monoclinic hafnium triselenide in P2_1/m, No. 11 | HSE06+D3 | unit-cell edge length a 5.367 angstrom | b 3.709 angstrom | unit-cell parameter c 9.605 angstrom | mass density 7.275 g/cc | ⟨d_NN⟩ 2.520 angstrom | interaxial angle β in the conventional cell 97.35 degrees [observed: a = 5.379 Å (295 K, powder X-ray diffraction, on the paper's own axes)]